DFT results

We ran MACE-MPA-0 (machine-learned potential) on tetragonal lead zirconate titanate 50/50 (Pb2ZrTiO6) [P4/mmm, #123] and found that its volume is 13.7 Å³/atom. We ran GGA-PBE on tetragonal HgInGaTe4 [I-4, #82] (+2.25% biaxial strain in the (001) plane) and found that its volume is 36.6 Å³/atom. We ran GGA-PBEsol on tetragonal In3Te2S [I4/mmm, #139] and found that its volume is 27.0 Å³/atom. We ran GGA-PBEsol on hcp lanthanum metal [P63/mmc, #194] (-1.2% uniaxial strain along [11-20]) and found that its volume is 34.3 Å³/atom. In experiments on unstrained La (Fm-3m), the volume is 37.13 Å³/atom (diffraction). When monoclinic Ga5AlP6 [Cm, #8] (-2% biaxial strain in the (001) plane) is calculated with GFN1-xTB (tight binding), the volume is 21.7 Å³/atom. When trigonal ordered Sn0.25Si0.75C [P3m1, #156] (+1% biaxial strain in the (0001) plane) is calculated with GFN1-xTB (tight binding), the volume is 11.9 Å³/atom. When trigonal SnGeSi4 [P3m1, #156] (-0.75% uniaxial strain along [1-100]) is calculated with MACE-MPA-0 (machine-learned potential), the volume is 23.1 Å³/atom. When L10 NiCu is calculated with revPBE, the volume is 11.6 Å³/atom. When orthorhombic TiWO5 [Pmc21, #26] is calculated with GGA-PBEsol, the volume is 15.9 Å³/atom. When MgCd2HgTe4 [Cm] is calculated with GGA-PBEsol, the volume is 34.1 Å³/atom. When rhombohedral NaCrSe2 [R-3m, #166] (+1% biaxial strain in the (0001) plane) is calculated with PW91, the volume is 21.6 Å³/atom. When unstrained NaCrSe2 (R-3m) is measured, the volume is 20.34 Å³/atom (4 K, diffraction). We ran WC on alpha-elemental tin and found that its volume is 35.5 Å³/atom. In experiments on it, the volume is 34.19 Å³/atom (diffraction). We ran PBE+U on rhombohedral Gd3PtAu6B2 [R-3m, #166] and found that its volume is 18.6 Å³/atom. We ran AM05 on tetragonal TiTaRu2 [P4/mmm, #123] (-1% biaxial strain in the (110) plane) and found that its volume is 14.6 Å³/atom. When Cu2ZnSnS4 [I-42m] (-1.6% uniaxial strain along [001]) is calculated with MACE-MPA-0+D3(BJ) (machine-learned potential), the volume is 19.5 Å³/atom. Measurements on unstrained Cu2ZnSnS4 (I-4) find a volume of 20.02 Å³/atom (293 K, diffraction). When Ta2Nb2AsP3 [Cm] (-2.4% biaxial strain in the (010) plane) is calculated with optB88-vdW, the volume is 16.1 Å³/atom.